First-principles data

When ordered Li<sub>3</sub>As<sub>0.5</sub>Sb<sub>0.5</sub> (P-6m2, hexagonal) is calculated with HSE06 hybrid DFT, the theoretical E<sub>g</sub>^dir is 2.198 eV. We ran HSE06+D3(BJ) on CdI2-type silicon(IV) sulfide (under uniaxial strain of +2.25% in the [11-20] direction, other dimensions fixed) and found that its theoretical E<sub>g</sub>^dir is 2.829 eV, its strain energy is 5.825 meV/atom and its longitudinal stress in uniaxial tension (+) or compression (−) is 4.819 GPa. We ran MVS on ordered GaSBr<sub>0.5</sub>I<sub>0.5</sub> (Pmm2, orthorhombic) and found that its theoretical E<sub>g</sub>^dir is 1.718 eV. When CsRb2InBr3Cl (Pm) is calculated with DFT-LDA, the theoretical E<sub>g</sub>^dir is 3.168 eV. We ran evGW0@r2SCAN on CaF2 (Fm-3m) (-2.25% uniaxial strain along [111]) and found that its theoretical E<sub>g</sub>^dir is 11.61 eV. Experiment gives unstrained CaF2 (fluorite, Fm-3m) a smallest direct gap of 11.7 eV (single crystal, Γ15-Γ1 interband transition, above exciton peak, reflection spectra). We ran B3LYP on Cd<sub>3</sub>PbSe<sub>3</sub>Te (Pmm2, orthorhombic) (+1.5% (010) biaxial strain) and found that its theoretical E<sub>g</sub>^dir is 2.688 eV. We ran optB88-vdW on AsNaSe<sub>2</sub> (R-3m, rhombohedral) and found that its theoretical E<sub>g</sub>^dir is 1.356 eV. Measurements on AsNaSe2 (Pc) find an optical gap of 1.87 eV (roughly, from a Tauc plot that assumes a direct gap, at room temperature, by diffuse reflectance, on a powder). We ran LC-ωPBE on ordered In<sub>0.2</sub>Ga<sub>0.8</sub>Sb (Imm2, orthorhombic) and found that its theoretical E<sub>g</sub>^dir is 4.614 eV. When ilmenite-type zinc tin trioxide is calculated with GW (G₀W₀@HSE06), the theoretical E<sub>g</sub>^dir is 4.017 eV. When it is measured, the optical gap is 3.7 eV (at an unstated temperature, by optical absorption). When BeHSbSr (P3m1, trigonal) is calculated with PBEsol+D3(BJ), the theoretical E<sub>g</sub>^dir is 2.222 eV. When BaCdLi<sub>2</sub>Sb<sub>2</sub> (C2/m, monoclinic) is calculated with HSE06 hybrid DFT, the theoretical E<sub>g</sub>^dir is 1.113 eV. When Br<sub>3</sub>Hg (C2, monoclinic) is calculated with GAM, the theoretical E<sub>g</sub>^dir is 1.752 eV.